ordered Sc₀.₅In₀.₅N [Pm, No. 6], +3% uniaxial strain along [100] by LDA (VWN) => theoretical VBM–CBM gap 1.3 eV
RbLaS₂ [R3̄m, No. 166], +2.4% biaxial strain in the (10-10) plane by HSE06@PBE => theoretical VBM–CBM gap 3.5 eV; vs measured: RbLaS2 (R-3m): band gap = 3.84 eV (doped, band edge in photoluminescence excitation)
wurtzite AlAs [P63mc], +3% biaxial strain in the (0001) plane by revPBE+D3(BJ) => theoretical VBM–CBM gap 1.3 eV; vs measured: unstrained AlAs (zincblende, F-43m): band gap = 2.15 eV (298 K)
ZnSnS2 [Pm] by HSE06@PBE => theoretical VBM–CBM gap 1.0 eV
ordered GaTe₀.₅Se₀.₅ [R3m, No. 160] by r²SCANh (remark: doubtful: the step to a band edge, which was taken from another method's bands, may not hold here) => theoretical VBM–CBM gap 0.9 eV; vs measured: GaTe0.5Se0.5 (alloy, monoclinic, C2/m): band gap = 1.8 eV (nanostructure, photoluminescence)
MoWO6 [Amm2], -0.8% biaxial strain in the (001) plane by HSE06@PBE => theoretical VBM–CBM gap 3.1 eV
Y₂ZnO₄ [R3m, No. 160], -4.5% biaxial strain in the (11-20) plane, other dimensions held by PBE => theoretical VBM–CBM gap 2.5 eV
alpha-quartz-type GaAsO₄ [P3₁21, No. 152], -2.4% uniaxial strain along [11-20], other dimensions held by HSE06@PBE => theoretical VBM–CBM gap 5.2 eV
ScInO₃ [P6₃/mmc, No. 194], at 6 GPa by PBEsol => theoretical VBM–CBM gap 2.2 eV
ordered Cd₀.₅Zn₀.₅S [Pm, No. 6], -0.75% biaxial strain in the (001) plane by PBE+D3(BJ) => theoretical VBM–CBM gap 1.4 eV
realgar (AsS) [P2₁/c, No. 14] by PBE0@PBE => theoretical VBM–CBM gap 2.9 eV; vs measured: band gap = 2.4 eV (α-realgar)
LaYGa₂O₆ [R32, No. 155], +1% uniaxial strain along [0001] by PBE => theoretical VBM–CBM gap 3.9 eV
HfZrSnSe₆, two-dimensional (2D) nanosheet by PBE (remark: doubtful: the gap is so narrow that the bands may be crossed or inverted) => theoretical VBM–CBM gap 0.1 eV
Cs₂PbSnBr₆ [P4/mmm, No. 123], -2.4% biaxial strain in the (110) plane by GLLB-SC => theoretical VBM–CBM gap 1.7 eV
ordered InSe₀.₅S₀.₅ [P3̄m1, No. 164], -1.5% biaxial strain in the (0001) plane by LDA => theoretical VBM–CBM gap 0.6 eV
KAg₂I₃ [Cmcm, No. 63] by HSE06@PBE => theoretical VBM–CBM gap 3.1 eV
ZnTe [F-43m] by HSE06@PBE => theoretical VBM–CBM gap 1.9 eV; vs measured: band gap = 2.26 eV (cubic, 300 K)
ScCu₃Ga₂O₆ [C2/m, No. 12] by HSE03 => theoretical VBM–CBM gap 2.6 eV
hexagonal Na₃Sb [P6₃/mmc, No. 194], +2.4% biaxial strain in the (11-20) plane, other dimensions held by HSE06@PBE => theoretical VBM–CBM gap 0.9 eV; vs measured: unstrained Na3Sb (α, P63/mmc): band gap = 1.1 eV
beta-SnF₂ [P2₁2₁2₁, No. 19] by HSE06@PBE => theoretical VBM–CBM gap 4.1 eV
ordered MgSe₀.₄Te₀.₆ [C2/m, No. 12] by PBEsol => theoretical VBM–CBM gap 0.8 eV
NaFeF₃ [Cmcm, No. 63] by PBE => theoretical VBM–CBM gap 0.2 eV
CdSn₃O₄ [Pmm2, No. 25], at 1.5 GPa by r²SCAN+D3(BJ) => theoretical VBM–CBM gap 0.0 eV
rock-salt CeTe by HSEsol => theoretical VBM–CBM gap 0.0 eV
InGa3Al2N6 [Cm] by PBE0@PBE => theoretical VBM–CBM gap 3.7 eV
SnGeSiN4 [Pm], +3.6% shear strain between [010] and [001] by PBE+D3(BJ) => theoretical VBM–CBM gap 1.4 eV
In₃AlSb₃As [Pm, No. 6], +3.6% uniaxial strain along [010] by HSE06 (remark: doubtful: the gap is so narrow that the bands may be crossed or inverted) => theoretical VBM–CBM gap 0.1 eV
GaInAsBi [P3m1, No. 156] by PBE+D3(BJ) => theoretical VBM–CBM gap 0.0 eV
CrMo₃O₁₂ [Pm, No. 6] by r²SCAN+rVV10 => theoretical VBM–CBM gap 1.4 eV
AlBN₂ [R3m, No. 160], +1% biaxial strain in the (0001) plane by PBE => theoretical VBM–CBM gap 3.2 eV
PbTiO₃ [Pm3̄m, No. 221], at 5 GPa by LDA (remark: doubtful) => theoretical VBM–CBM gap 1.5 eV
2H-WSe2 [P63/mmc], at 4 GPa by rev-vdW-DF2 => theoretical VBM–CBM gap 0.7 eV; vs measured: WSe2 (2H, P63/mmc) at ambient pressure: band gap = 1.2 eV